First-principles data

1. monoclinic InGaAlAs3 (Cm, no. 8): DFT (r2SCAN) average electron effective mass 0.07 mₑ
2. rocksalt silver chloride, -0.8% uniaxial strain along [001]: B3PW91 calculated band gap 2.21 eV; vs observed: unstrained AgCl (Fm-3m): band gap = 3.3 eV (approximate)
3. gallium selenide (GaSe), freestanding sheet, +0.5% uniaxial strain along a shortest lattice vector: DFT (PBEsol) valence band maximum below the vacuum level 5.87 eV
4. rhombohedral potassium hexafluoroarsenate, +1.5% uniaxial strain along [11-20]: DFT (PBE) lattice parameter c 7.390 angstrom, density ρ 3.053 g/cm3, mean nearest-neighbour distance 1.918 angstrom, min. F–1NN distance 1.776 angstrom, longest F bond length in the first coordination shell 1.777 angstrom, ⟨ε⊥⟩ -0.454 %; vs observed: unstrained KAsF6 (R-3): a = 7.348, c = 7.274 Å (291 K, diffraction)
5. orthorhombic LiSn2B4 (Amm2, no. 38): rev-vdW-DF2 (remark: doubtful) near-Fermi-level density of states (DOS, window half-width ≈ 0.2 eV) 0.318 states/eV per atom
6. orthorhombic TaNbN2 (Pmma, no. 51): DFT (PBEsol) (remark: without LO-TO splitting) ω_max(Γ) 669 cm⁻¹
7. tetragonal SrSnO3 (I4/mcm), +1.5% biaxial strain in the (100) plane: DFT (PBEsol) (remark: doubtful) hole effective mass mh* harmonically averaged over directions 1.697 mₑ
8. hexagonal-diamond Ge (P63/mmc): DFT (PBE) (remark: without LO-TO splitting) ω_max(Γ) 272 cm⁻¹; vs observed: highest zone-centre phonon = 299 cm⁻¹ (4-layer polytype, powder, Raman)
9. orthorhombic MnGeO4 (Cmmm, no. 65), +1% biaxial strain in the (001) plane: DFT (PBE) volume per atom 9.8 A^3/atom
10. Al2CoCu (P4/mmm): DFT (r2SCAN) lowest q = 0 optical phonon frequency ν_opt (minus sign if imaginary) 157.4 cm⁻¹
11. hexagonal WReS2Te2 (P-6m2, no. 187), at 6 GPa: PBE+D3(BJ) volume per atom 18.4 A^3/atom
12. cubic BST50 (BaSrTi2O6) (Fm-3m, no. 225), +3% uniaxial strain along [111], other dimensions held: DFT (PBEsol) calculated smallest valence-to-conduction band gap at the same k-point 1.714 eV; vs observed: BaSrTi2O6 (alloy, Pm-3m): smallest direct gap = 3.96 eV (film, optical transmittance)
13. NaLi2F3 (P2/m), +1% biaxial strain in the (010) plane: HSE06@PBE calculated band gap 9.71 eV
14. hexagonal tungsten trisulfide (WS3) (P6/mmm, no. 191), at 1 GPa: DFT (PBE) calculated band gap 0.00 eV
15. trigonal In3GaTe2Se2 (P3m1, no. 156): PBE+D3(BJ) Voigt–Reuss–Hill shear modulus 14.20 GPa, Young's modulus (Voigt–Reuss–Hill average) 36.01 GPa, C11 57.78 GPa, C12 18.15 GPa, C13 12.63 GPa, C33 36.98 GPa
16. forsterite (magnesium orthosilicate) (Pnma, no. 62): DFT (r2SCAN) calculated smallest valence-to-conduction band gap at the same k-point 5.672 eV; vs observed: optical gap = 7.5 eV (forsterite, single crystal, onset of absorption, possibly excitonic, band gap may be higher, optical transmission)
17. tetragonal Pb3S2Se (I4/mmm, no. 139), +1% uniaxial strain along [001]: DFT (PBEsol) strain energy per atom 1.126 meV atom⁻¹, uniaxial tensile stress (negative in compression) 1.323 GPa
18. monoclinic Mg3Cu5O8 (Pm, no. 6): DFT (PBEsol) (remark: doubtful: it includes the strain energy of another functional's geometry) enthalpy of formation -1.26 eV atom⁻¹
19. tetragonal K3BaSe2Cl (P4/mmm, no. 123): PET-OMat-S (machine-learned potential) lowest q = 0 optical phonon frequency ν_opt (minus sign if imaginary) -43.22 cm⁻¹
20. tetragonal PdPt (P4/mmm, no. 123), on the lattice of PdNi: DFT (PBEsol) calculated band gap 0.00 eV
21. hexagonal WPb2 (P6422, no. 181): DFT (PBE) C33 181.2 GPa, C44 32.17 GPa, Poisson's ratio from the Hill-averaged bulk and shear moduli 0.351, polycrystalline P-wave velocity 3.025 km s⁻¹, aggregate shear-wave velocity VS 1.448 km s⁻¹, Debye temperature (elastic) 171.1 K
22. tetragonal Sr2SbNbO6 (P4/mmm, no. 123): PET-OMat-S (machine-learned potential) (remark: without LO-TO splitting) ω_max(Γ) 509 cm⁻¹
23. NaCl-type lanthanum monosulfide: DFT (PBEsol) volume per atom 24.4 A^3/atom; vs observed: volume = 25.08 Å³/atom (diffraction)
24. triclinic W2NCl8 (P-1, no. 2), +2% biaxial strain in the (001) plane, other dimensions held: DFT (PBE) (remark: doubtful) near-Fermi-level density of states (DOS, window half-width ≈ 0.4 eV) 0.416 states/eV per atom
25. tetragonal copper indium diselenide (CuInSe2) (P-4m2, no. 115), +1% biaxial strain in the (001) plane: rSCAN strain energy per atom 0.836 meV atom⁻¹, average in-plane stress (tensile positive) 0.644 GPa
26. cubic perovskite lead metastannate (Pm-3m, no. 221): DFT (LDA) volume per atom 13.4 A^3/atom; vs observed: PbSnO3 (Fd-3m): volume = 15.39 Å³/atom (diffraction)
27. schafarzikite-type NiSb2O4: r2SCANh (remark: not the ground state) largest local spin magnetic moment μ_spin 1.709 Bohr magnetons
28. trigonal Sr3SiSe (P3m1, no. 156): RPBE (remark: doubtful: it includes the strain energy of another functional's geometry) enthalpy of formation -0.72 eV atom⁻¹
29. trigonal Ge2Pb5C5 (P3m1, no. 156): rev-vdW-DF2 near-Fermi-level density of states (DOS, window half-width ≈ 0.4 eV) 0.381 states/eV per atom
30. rhombohedral Ca2SrP2O8 (R-3m, no. 166), +1.2% uniaxial strain along [0001]: DFT (r2SCAN) (remark: doubtful) hole effective mass mh* harmonically averaged over directions 1.979 mₑ
31. orthorhombic SnPbGe2 (Pmm2, no. 25): MACE-MPA-0 (machine-learned potential) enthalpy of formation 0.17 eV atom⁻¹
32. A-lanthanum oxide: MACE-MPA-0 (machine-learned potential) enthalpy of formation -3.60 eV atom⁻¹; vs observed: formation enthalpy = -428.6 kcal/mol (hexagonal, 298 K)